Simulation summary

With revPBE0, we obtain for Al6Si5 [No. 167] a calculated energy band gap of 1.65 eV.

With SCAN+rVV10, we obtain for 3R-GaSe (+4.5% shear strain between [11-20] and [1-100]) a strain-induced change in total energy of 6.081 meV per atom and a shear component of the stress tensor of 1.681 GPa.

When unstrained SiC (4H polytype, P63mc) is measured, the band gap is 3.26 eV. With r2SCAN+D3(BJ)-ATM, we obtain for SiC [P3m1] (-1.5% biaxial strain in the (11-20) plane) a calculated energy band gap of 1.93 eV.

Calculations on InGaPBi [No. 156] with r2SCAN meta-GGA yield a lowest q = 0 optical phonon frequency ν_opt (minus sign if imaginary) of 38.13 cm-1.